## monoclinic BiSb3Te4S2 in Pm
r2SCAN+D3(BJ) results
harmonic mean of the directional hole effective masses: 0.141 m₀
highest Γ-point phonon frequency of the simulation cell: 209.6 1/cm
Bi2Te2S–Sb2Te2S mixing energy (R-3m endmembers as reference): 1.886 meV/atom

## orthorhombic GaAl4N3O3 in Pmm2
GGA-PBEsol results
formation energy from the elements: -1.9 eV atom⁻¹

## monoclinic manganese(II) tantalate (MnTa2O6) in C2/m
GW (G0W0@r2SCAN) results
calculated energy band gap: 4.1 eV

## monoclinic NiC2N2S2 in C2/m
PBEsol+DMFT results
largest long-lived d-shell local moment in the paramagnetic state: 1.748 Bohr magnetons
largest unscreened (instantaneous) d-shell local moment: 1.833 Bohr magnetons

## orthorhombic AlGa2PAs2 in Imm2
evGW@r2SCAN results
calculated minimum direct band gap: 2.326 eV

## tetragonal Au3K2Cs in P4/mmm
r²SCAN results
formation energy from the elements: -0.3 eV atom⁻¹

## cubic Hg3Te2Cl2 in I213
GGA-PBEsol results
mean atomic volume: 29 Å3/atom
observed: volume 29.01 Å³/atom (diffraction)

## orthorhombic disodium acetylide (NaC) in Immm
GGA-PBEsol results
mean atomic volume: 18 Å3/atom
observed: volume 18.05 Å³/atom (diffraction)

## Nb4VCrC2N4 in Cm, -1.5% biaxial strain in the (100) plane
GGA-PBEsol results
lowest zone-center optical phonon frequency (negative if imaginary): 180.5 1/cm

## tetragonal ordered Ga0.8Al0.2N in I-4m2, at a pressure of 2 GPa
GGA-PBEsol results
remark: without LO-TO splitting
highest phonon wavenumber at q = 0 (without LO–TO splitting): 769 1/cm

## cubic PdCu4Au in F-43m
GGA-PBEsol results
mean atomic volume: 13 Å3/atom

## hcp Ir in P63/mmc, +2.4% biaxial strain in the (11-20) plane
GFN1-xTB (tight binding) results
remark: doubtful
total energy per atom referenced to zero strain: -3.699 meV/atom
mean in-plane stress (negative in compression): 1.341 GPa

## hexagonal GaCuMn in P63/mmc
LDA results
density of states within about 0.2 eV of the Fermi energy: 0.613 states/eV per atom
spin polarisation in the vicinity of the Fermi level: -29.96 %
maximum site-projected spin moment: 2.614 Bohr magnetons

## tetragonal MgLiNaS2 in I-4m2
GGA-PBEsol results
D_calc: 1.959 g/cm^3
average nearest-neighbor distance ⟨d_NN⟩: 2.608 angstrom
lattice parameter a: 3.977 angstrom
unit cell dimension c: 12.69 angstrom
mean Na-site bond distance (CN = 20): 3.623 angstrom

## tetragonal AgCuSc in I4mm
GGA-PBEsol results
lowest zone-center optical phonon frequency (negative if imaginary): 142.8 1/cm
phonon-limited basal-plane resistivity at 300 K: 10.22 uOhm cm
phonon contribution to the c-axis resistivity at 300 K: 11.71 uOhm cm
total EPC strength λ: 0.170
electron mean free path λ (300 K): 14.83 nm

## rhombohedral ordered In0.5Ga0.5Se in R3m
rVV10 results
mean atomic volume: 28 Å3/atom

## tetragonal ZrSi3C4 in P-4m2
GGA-PBEsol results
formation energy from the elements: -0.1 eV atom⁻¹

## ReVS3Te in P3m1
r2SCAN+D3(BJ) results
density of states within about 0.2 eV of the Fermi energy: 0.485 states/eV per atom
spin polarisation in the vicinity of the Fermi level: -17.72 %
isotropic shear modulus μ (Hill approximation): 21.37 GPa
aggregate Young's modulus Y (VRH): 55.82 GPa
elastic stiffness c11: 127.2 GPa
elastic stiffness c12: 78.34 GPa

## tetragonal germanium (Ge) in I4/mmm
GGA-PBEsol results
mean atomic volume: 18 Å3/atom
observed: Ge (Fd-3m): volume 22.64 Å³/atom (298 K, diffraction)

## triclinic InAuNiPd in P-1
LDA results
remark: doubtful: the average over energy may be far from the value at the Fermi level itself, and can even change the other way
density of states within about 0.4 eV of the Fermi energy: 0.439 states/eV per atom

## TaIrAu in Imm2
optB86b-vdW results
remark: doubtful: it includes the strain energy of another functional's geometry
formation energy from the elements: -0.4 eV atom⁻¹

## orthorhombic ordered HfSn0.5Si0.5O4 in Cmm2
GGA-PBEsol results
harmonic mean of the directional hole effective masses: 2.023 m₀
isotropic shear modulus μ (Hill approximation): 113.8 GPa
aggregate Young's modulus Y (VRH): 292.3 GPa
polycrystalline Poisson's ratio ν (Hill average): 0.284
longitudinal sound velocity v_l (polycrystalline): 6.939 km/s

## trigonal Cs3Cl2I in P-3m1
GGA-PBEsol results
lowest zone-center optical phonon frequency (negative if imaginary): 37.49 1/cm

## tetragonal CuPd2V in I4/mmm
r²SCAN results
mean atomic volume: 14 Å3/atom